zirconium tin sulfide ZrSnS<sub>4</sub>, two-dimensional structure by PBEsol → calculated E<sub>g</sub>^dir 0.857 eV
TlGaSeTe (space group R3m) by r2SCAN+D3(BJ) → crystal density 6.632 g/cm³, mean distance to the closest neighbouring atom 2.641 Å, lattice parameter a 4.063 Å, lattice constant c 25.26 Å, average distance from the Tl site to its 4 nearest neighbors 2.787 Å
lanthanum gold silicide LaAu<sub>2</sub>Si<sub>2</sub> (space group I4/mmm) by PBE → mean density of states in a window of roughly ±0.2 eV centred on E<sub>F</sub> 0.284 states/eV per atom
TiRuIrAl intermetallic (space group P4mm), ε<sub>biax</sub> = +2.4% in the (110) plane by r²SCAN → strain energy E<sub>s</sub> 20.55 meV per atom, mean in-plane normal stress in the tension-positive convention 9.822 GPa
tantalum niobium carbide Ta<sub>3</sub>NbC<sub>4</sub> (space group Cmmm), uniaxially strained by -1% along [010] by MACE-MPA-0 (machine-learned potential) → strain energy E<sub>s</sub> 2.348 meV per atom, uniaxial stress (tension positive) -6.778 GPa
lanthanum lutetium oxide La<sub>3</sub>LuO<sub>6</sub> (space group P3m1) by SevenNet-l3i5 (machine-learned potential) → mean atomic volume 15.7 Å3/atom
Li2SrTa2O7 (space group I4/mmm) by PBE → crystal density 6.539 g/cm³, mean distance to the closest neighbouring atom 2.049 Å, lattice parameter a 3.974 Å, lattice constant c 18.50 Å, average distance from the O site to the atoms in its nearest-neighbour shell 2.032 Å; vs experiment: a = 3.95, c = 18.2 Å (diffraction)
tungsten molybdenum nitride WMoN<sub>2</sub> (space group P-3m1), ε<sub>biax</sub> = +2% in the (0001) plane, all other strains zero by PBEsol → mean density of states in a window of roughly ±0.2 eV centred on E<sub>F</sub> 0.446 states/eV per atom, average electron speed at the Fermi level 7.160 10⁵ m/s, strain energy E<sub>s</sub> 20.00 meV per atom, mean in-plane normal stress in the tension-positive convention 15.69 GPa
In<sub>4</sub>Al<sub>2</sub>As<sub>3</sub>Sb<sub>3</sub> (space group Cm) by PBE → ΔE<sub>f</sub> -0.18 eV/atom
Pd<sub>3</sub>Ni<sub>3</sub>GeSi<sub>2</sub> (space group P-6), ε<sub>biax</sub> = +1.6% in the (0001) plane by PBEsol → lattice strain Δd/d<sub>0</sub> of the (0001) planes -2.336 %
K<sub>6</sub>Si<sub>2</sub>O<sub>7</sub> (space group P2<sub>1</sub>/c), ε<sub>biax</sub> = +3% in the (100) plane by r²SCAN → longest O–neighbour distance in the first coordination sphere 1.692 Å, lattice strain Δd/d<sub>0</sub> of the (100) planes -2.427 %
HfZr intermetallic (space group Cmmm) by PBE → calculated VBM–CBM gap 0.00 eV
titanium niobium nitride TiNbN<sub>2</sub> (space group I4<sub>1</sub>/amd) by PBEsol → mean density of states in a window of roughly ±0.2 eV centred on E<sub>F</sub> 0.439 states/eV per atom, total energy with respect to the Pmm2 structure -117.6 meV per atom
molybdenum mononitride (MoN) (space group P6<sub>3</sub>/mmc) by PBE → mean density of states in a window of roughly ±0.2 eV centred on E<sub>F</sub> 0.394 states/eV per atom
strontium cerium tungsten sulfide Sr<sub>2</sub>CeWS<sub>6</sub> (space group P4/mmm), P = 4 GPa by PBE (remark: doubtful) → magnetic moment 0.00 μB per atom
CdZnGeO<sub>4</sub> (space group Pmma), with the lattice vectors of CdZnSnO<sub>4</sub> by PBE → mean distance to the closest neighbouring atom 2.026 Å, average distance from the Ge site to its 6 nearest neighbors 2.047 Å
rock-salt tin(II) telluride (space group Fm-3m), P = 1.5 GPa by PW91 → mean atomic volume 32.3 Å3/atom; vs experiment: SnTe (Fm-3m) at ambient pressure: volume 31.11 Å³/atom (diffraction)
strontium hafnium tin oxide Sr<sub>2</sub>HfSnO<sub>6</sub> (space group I4/m) by MACE-MPA-0 (machine-learned potential) → lowest ω<sub>opt</sub>(Γ) (< 0 if imaginary) -75.16 1/cm
La<sub>2</sub>MoN<sub>2</sub>O<sub>2</sub> (space group P-6m2), P = 10 GPa by PBEsol → mean atomic volume 14.0 Å3/atom
magnesium cadmium zinc selenide MgCdZnSe<sub>3</sub> (space group P3m1) by PBEsol → ΔE<sub>f</sub> -0.79 eV/atom
In3GaS6 (space group R3), -1.5% biaxial strain in the (0001) plane by PBEsol+D3(BJ) → conduction-band effective mass 0.07 mₑ
Ca<sub>2</sub>Bi intermetallic (space group I4/mmm) by PET-MAD-S 1.6 (machine-learned potential) → ΔE<sub>f</sub> -0.92 eV/atom
LuPd<sub>2</sub> intermetallic (space group I4/mmm), with the lattice vectors of LuAg<sub>2</sub> by PBE → mean distance to the closest neighbouring atom 3.001 Å, average distance from the Pd site to its 10 nearest neighbors 3.030 Å
Ag<sub>7</sub>CuNi<sub>4</sub>Sn<sub>4</sub> intermetallic (space group Pm), ε<sub>biax</sub> = +2% in the (010) plane by MACE-MPA-0 (machine-learned potential) → strain energy E<sub>s</sub> 3.284 meV per atom, mean in-plane normal stress in the tension-positive convention 1.469 GPa
MgGeO<sub>2</sub> (space group P4mm) by HSE06@PBE → calculated E<sub>g</sub>^dir 2.295 eV
HfZrSi<sub>2</sub>O<sub>8</sub> (space group I-4m2), P = 12 GPa by HSE06@PBE → calculated E<sub>g</sub>^dir 7.702 eV
Ruddlesden-Popper Sr<sub>3</sub>Fe<sub>2</sub>O<sub>6</sub> (space group I4/mmm), ε<sub>biax</sub> = +1.2% in the (110) plane by rigid-ion Morse (force field) → strain energy E<sub>s</sub> 2.979 meV per atom, mean in-plane normal stress in the tension-positive convention 2.792 GPa
WN (space group P63/mmc) by PET-MAD-S 1.6 (machine-learned potential) → mean atomic volume 10.0 Å3/atom; vs experiment: WN (P-6m2): volume 10.23 Å³/atom (diffraction)
GaAlN2 (space group P3m1), P3m1 order with 12% unlike pairs by PBE → energy relative to the P3m1 ordering with 25% unlike pairs -0.751 meV per atom
titanium nitride (TiN), uniaxially strained by -0.75% along [110] by LDA (remark: without LO-TO splitting) → top zone-centre optical mode 562 1/cm
Co3SnP4O16 (space group Pm) by PBE+U → ΔE<sub>f</sub> -2.20 eV/atom
cobalt aluminide (CoAl) (space group P-6m2) by PBE → average electron speed at the Fermi level 4.536 10⁵ m/s, electron spin polarization in an energy window around E<sub>F</sub> -19.09 %, largest single-site spin moment (m<sub>max</sub>) 0.682 μ_B